HSE06+D3(BJ) predicts that a free-standing 2D crystal of Hf$_4$NbS$_{10}$ in C2/m (2 layers thick) has a near-Fermi-level density of states (DOS, window half-width ≈ 0.2 eV) of 0.150 states/eV per atom.

BEEF-vdW gives neutral Mo on the Ta site in Ti$_2$TaMo$_2$ in R-3m (35 atoms per supercell) a near-Fermi-level density of states (DOS, window half-width ≈ 0.4 eV) of 1.136 states/eV per atom.

Experimentally, FeNi (P4/mmm) has a volume of 11.49 Å³/atom (diffraction). PBEsol gives tetrataenite (FeNi) a V/N of 10.7 Å³ per atom.

r2SCAN+SOC gives Ta substituting for Zr in rock-salt ZrN in Fm-3m (1 in 27) an energy of substitution of 2.00 eV.

v2-sregTM predicts that neutral Ti on the Pt site in Ti$_3$PtSi$_4$ in Pm (32 atoms per supercell) has a near-Fermi-level density of states (DOS, window half-width ≈ 0.4 eV) of 0.567 states/eV per atom.

HISS+SOC predicts that the PbSnS$_2$(010) surface in C2/m (8.2 Å thick film) (remark: doubtful: the cells may differ in a second way, such as a distortion that only some of them made, so their differences needn't come from the stated change) has an ionization energy of 5.10 eV.

HSE06 predicts that ordered NaGa$_{0.5}$Al$_{0.5}$O$_2$ in I-4 has a V/N of 12.6 Å³ per atom.

r2SCAN gives the ordered Mg$_{0.75}$Zn$_{0.25}$O(100) surface in P4/nmm (4.5 Å thick film) an ionization energy of 4.13 eV.

r2SCAN gives Al substituting for Zn (next to 2 Pt and 1 Zn) in Y2PtZn3 in Pmm2 (1 in 24) an a-axis length of 3.603 Å, a length of lattice vector b of 4.390 Å, a unit-cell parameter c of 7.595 Å, an average of the 3 shortest interatomic distances from the doping site of 2.521 Å and a relative variation of the volume per atom of 0.195 %.

HSE06 predicts that an In atom occupying a Ca lattice site in calcium scandate in Cmcm (1 out of 6) has an energy of substitution of 5.82 eV.

RPA@r2SCAN predicts that TaWNb$_2$Si$_4$P$_4$ in I4mm has an energy relative to the composition-weighted average of TaNbSi$_2$P$_2$ and WNbSi$_2$P$_2$ in their P4mm forms of -5.909 meV/atom.

vdW-DF2 predicts that a neutral S vacancy (next to 4 Ni) in CoNi$_5$S$_8$ in I-4m2 (28-atom supercell, referenced to the pure elements) (remark: doubtful: it includes the strain energy of another functional's geometry) has a defect formation enthalpy ΔH$_f$ of 0.85 eV.

SevenNet-l3i5 (machine-learned potential) gives HfZr$_2$C$_3$ in I4/mmm a heat of formation of -0.91 eV/atom.

HSE06 predicts that the (100) surface of Ni7Ge2Si in I4/mmm (3.6 Å film) has a near-Fermi-level density of states (DOS, window half-width ≈ 0.2 eV) of 0.519 states/eV per atom.

WC predicts that an As atom occupying a S lattice site (next to 4 Mg) in Mg$_3$Cd$_3$S$_2$Se$_4$ in P3m1 (1 out of 8) (remark: doubtful: it includes the strain energy of another functional's geometry) has an energy of substitution of 3.31 eV.

HSE06 gives the LaScPt$_2$Zn(100) surface in I-4m2 (6.1 Å thick film) a computed electronic band gap of 0.00 eV.

r2SCAN predicts that TiSi$_2$NbC$_4$ in P3m1 has an a-axis length of 3.193 Å and a unit-cell parameter c of 10.87 Å.

r2SCAN+rVV10 gives CoSeBr in C2/m a computed electronic band gap of 0.95 eV.

HSE03 gives the BaAu$_3$Si(11-20) surface in R3m (16.9 Å thick film) a computed electronic band gap of 0.00 eV.

PBEsol predicts that the Ca$_3$Mg$_4$(0001) surface in P6$_3$/m (10.9 Å thick film) has an electron work function of 3.26 eV.

PBEsol predicts that K$_2$Au$_2$ZrTe$_4$ in C222 has a V/N of 31.5 Å³ per atom.

PET-OMat-S (machine-learned potential) predicts that TiAuAl in P-6m2 has a V/N of 16.8 Å³ per atom.

r2SCAN gives InGa$_4$AlN$_3$As$_3$ in P3 a heat of formation of -0.32 eV/atom.

PBEsol gives BaPtTe in P63/mmc a V/N of 28.1 Å³ per atom.

rVV10 predicts that a neutral Zr vacancy (next to 4 Se and 2 Te) in Zr2Ti2Se5Te3 in P1 (36-atom cell) has an average outward movement of the atoms coordinating the defect site of -0.075 Å and a maximum host-atom displacement Δr$_{max}$ of 0.309 Å.

PBEsol gives a Sb atom occupying a Si lattice site in silica in I-42d (1 out of 16) a total magnetization of the cell of 1 Bohr magnetons and a maximum local spin moment of 0.152 Bohr magnetons.

r2SCAN+SOC predicts that an I atom occupying a Cl lattice site (next to 1 Cu) in Cs$_2$PdCuCl$_6$ in I4/mmm (1 out of 24) has a near-Fermi-level density of states (DOS, window half-width ≈ 0.4 eV) of 0.279 states/eV per atom.

GAM gives a free-standing 2D crystal of TaW$_2$SnS$_8$ an electron work function of 5.74 eV.

Experiment gives UPS (P4/nmm) an ordered moment of 1.6 μB (ZrSiS type, for U). PBEsol gives UPS in P4/nmm a near-Fermi-level density of states (DOS, window half-width ≈ 0.4 eV) of 1.565 states/eV per atom, an electron spin polarization in an energy window around E$_F$ of 60.80 % and a maximum local spin moment of 1.662 Bohr magnetons.

r2SCAN predicts that Sn substituting for In in La3RhPt2In3 in P31m (1 in 9) has an a-axis length of 7.760 Å, a unit-cell parameter c of 4.106 Å, an average of the 12 shortest interatomic distances from the doping site of 3.214 Å and a relative variation of the volume per atom of -0.077 %.

HSE12 predicts that a free-standing 2D crystal of bismuth telluride has an ionization energy of 5.81 eV.

r2SCAN+D3(BJ) gives the (100) surface of La2Rh2Au in P4/mbm (11.1 Å film) an electron work function of 2.86 eV.